DFT results

Measurements on TeO3 (R-3c) find a volume of 11.35 Å³/atom (diffraction). Calculations on TeO3 (R-3c) with MACE-MPA-0 (machine-learned potential) yield a volume of 12 Å³/atom.
With r²SCANh, we obtain for InGa2Sb3 (I-4m2) (at 1 GPa) a calculated smallest direct gap of 0.665 eV.
With hybrid DFT (HSE06), we obtain for intermetallic La2EuCaMg2 (I4/mmm) a calculated band gap of 0.0 eV.
Calculations on Mg3CdSe4 (magnesium cadmium selenide) (P-4m2) with PBE0-1/3 (remark: without LO-TO splitting) yield a highest zone-center phonon of 329 cm-1.
With DFT-LDA, we obtain for Ag2ZnPbS2Te2 (Fmm2) a volume of 26 Å³/atom.
With DFT (r2SCAN), we obtain for intermetallic CoNi5 (P4/mmm) (-0.8% axial strain in the [110] direction) a magnetic moment of 0.9 μB/atom.
With r²SCAN+D3(BJ), we obtain for NaLiCa2AsP (Pm) ((2+2) SL) a mean electronic relative permittivity of 5.644 and a long-wavelength refractive index (mean over directions) of 2.376.
With r²SCAN+D3(BJ)-ATM, we obtain for C2FNO (P-1) a formation energy of -0.5 eV/atom.
With HSE03+SOC, we obtain for Cu2CdGeSeTe3 (Cm) ((001) plane strained biaxially by +1.5%) a calculated smallest direct gap of 0.331 eV.
Calculations on BaMnGa2Ge (barium manganese gallium germanide) (P4/mmm) ((100) plane strained biaxially by +1.2%) with MACE-MPA-0 (machine-learned potential) (remark: without LO-TO splitting) yield a highest zone-center phonon of 254 cm-1.
Calculations on RuCo2Ni2 (R-3m) with DFT (r2SCAN) yield a magnetic moment of 1.0 μB/atom.
Calculations on NiGeSb (R-3m) with HISS+SOC yield a calculated band gap of 0.0 eV.
With DFT-LDA, we obtain for barium orthogermanate (Ama2) (remark: doubtful: it includes the strain energy of another functional's geometry) a formation energy of -2.7 eV/atom.
Calculations on VRu2Si (vanadium ruthenium silicide) (Fm-3m) (at a pressure of 7.5 GPa) with PET-OMat-S (machine-learned potential) (remark: not the ground state) yield a lowest optical phonon at the zone centre (negative if imaginary) of 231.8 cm⁻¹.
Calculations on bismuth selenochloride (P63mc) (fixed BiSeBr cell) with HSE06+D3 yield a mean distance to the nearest neighbour of 2.867 Å and a mean distance from the Cl site to its 3 nearest neighbours of 2.933 Å.
With DFT (PBEsol), we obtain for GaSc3AlN5 (gallium scandium aluminum nitride) (P1) a calculated band gap of 2.7 eV.
With MN15-L, we obtain for Ti4SnS5Se5 (P3m1) a density of states within about 0.4 eV of the Fermi level of 0.215 states/eV per atom.
Calculations on Ga2Si2O7 (Fd-3m) with r²SCAN+rVV10 yield a volume of 9 Å³/atom.
With DFT (PBEsol), we obtain for Ba4N2BrI (R-3m) an electron effective mass of 0.54 m_e.
Calculations on Ta2NbV3Mn6 (Cmmm) (+3% biaxial strain in the (010) plane, other dimensions held) with DFT (PBEsol) yield a density of states within about 0.4 eV of the Fermi level of 0.565 states/eV per atom, an energy relative to the unstrained cell of 38.07 meV/atom and a mean in-plane stress, positive in tension of 14.91 GPa.
With SCAN, we obtain for Re3S4SeTe (Cm) (remark: doubtful: it includes the strain energy of another functional's geometry) a formation energy of -0.2 eV/atom.
With SevenNet-l3i5 (machine-learned potential), we obtain for LaAlCN2O2 (P3m1) (remark: without LO-TO splitting) a highest zone-center phonon of 2157 cm-1.
With DFT (PBEsol), we obtain for intermetallic W2Cr3Mo (Amm2) a lowest optical phonon at the zone centre (negative if imaginary) of 135.4 cm⁻¹.
Calculations on intermetallic PdIn2 (I4/mcm) with hybrid DFT (HSE06) yield a bulk modulus of 83 GPa.
With WC, we obtain for intermetallic IrPd3In4 (P4/mmm) a density of states within about 0.2 eV of the Fermi level of 0.328 states/eV per atom.
Calculations on Ca2ZnTe3 (P-3m1) with DFT (PBEsol) yield a bulk modulus of 46 GPa.
Calculations on HfZrTi2S8 (hafnium zirconium titanium sulfide) (P3m1) (-3% axial strain in the [11-20] direction) with rVV10 (remark: without LO-TO splitting) yield a highest zone-center phonon of 363 cm-1.
With rVV10, we obtain for HfVI6 (hafnium vanadium iodide) (C2/m) ((0001) plane strained biaxially by +1.5%) a calculated band gap of 0.7 eV.
When GaP (zincblende, F-43m) is measured, the formation enthalpy is -100.4 kJ/mol (298.15 K). Calculations on rock-salt GaP (Fm-3m) with RPA@r²SCAN yield a formation energy of 0.0 eV/atom.
Experimentally, CdO (Fm-3m) has an optical gap of 2.3 eV. With evGW0@r²SCAN, we obtain for cadmium oxide (Pm-3n) a calculated band gap of 0.8 eV.
With PET-MAD-S 1.6 (machine-learned potential), we obtain for intermetallic ZrCuGaAl (Pmmm) a shear modulus (Hill average) of 61.41 GPa, a Young's modulus (Hill average) of 154.4 GPa, a Poisson's ratio (Hill average) of 0.257, a longitudinal speed of sound in a polycrystal of 5.360 km/s, a transverse speed of sound in a polycrystal of 3.065 km/s and an elastic Debye temperature of 402.6 K.
With rVV10, we obtain for NbOIBr (P1) a calculated band gap of 0.8 eV.